Simulation summary

We ran B3LYP on LaRh in Cmcm and found that its V/N is 24.9 Å3/atom.

In experiments on CsOH (Cmcm), the formation enthalpy is -97.2 kcal/mol, or -1.41 eV/atom (298 K). When CsOH in Cmc21 (on the r2SCAN structure) is calculated with RPA, the enthalpy of formation is -1.43 eV/atom.

As measured, NbRh3 (Pm-3m) has a volume of 14.34 Å³/atom (diffraction). When NbRh3 in #221 is calculated with revPBE, the V/N is 14.9 Å3/atom.

In experiments on LaVI5O16 (P21/c), the volume is 15.52 Å³/atom (293 K, diffraction). When LaVI5O16 in #14 is calculated with PBE+U, the V/N is 16.2 Å3/atom.